Simulation summary

DFT-PBEsol run on orthorhombic BaYb₂CuO₅ [Pnma] finished: spin contribution to the Yb magnetic moment = 0.69 μB, spin contribution to the Cu magnetic moment = 0.19 μB
DFT-r2SCAN run on Yb2Ti2O7 [Fd-3m] finished: spin contribution to the Yb magnetic moment = 0.90 μB; vs measured: ordered moment = 0.87 μB (for Yb, neutron powder diffraction)
DFT (LDA) run on cubic YbP [Fm3̄m] finished: spin contribution to the Yb magnetic moment = 0.00 μB; vs measured: ordered moment = 0.79 μB (for Yb)
DFT-PBEsol run on double perovskite Sr₂YbNbO₆ finished: spin contribution to the Yb magnetic moment = 0.83 μB
OFR2 run on cubic YbAs [Fm3̄m] finished: spin contribution to the Yb magnetic moment = 0.00 μB; vs measured: ordered moment = 0.82 μB (for Yb)
DFT (LDA) run on YbAgGe [P-62m] finished: spin contribution to the Yb magnetic moment = 0.00 μB; vs measured: ordered moment = 1.62 μB (for Yb, neutron diffraction)
PBE+D3 run on monoclinic LiYbW₂O₈ [P2/c] finished: spin contribution to the Yb magnetic moment = 0.82 μB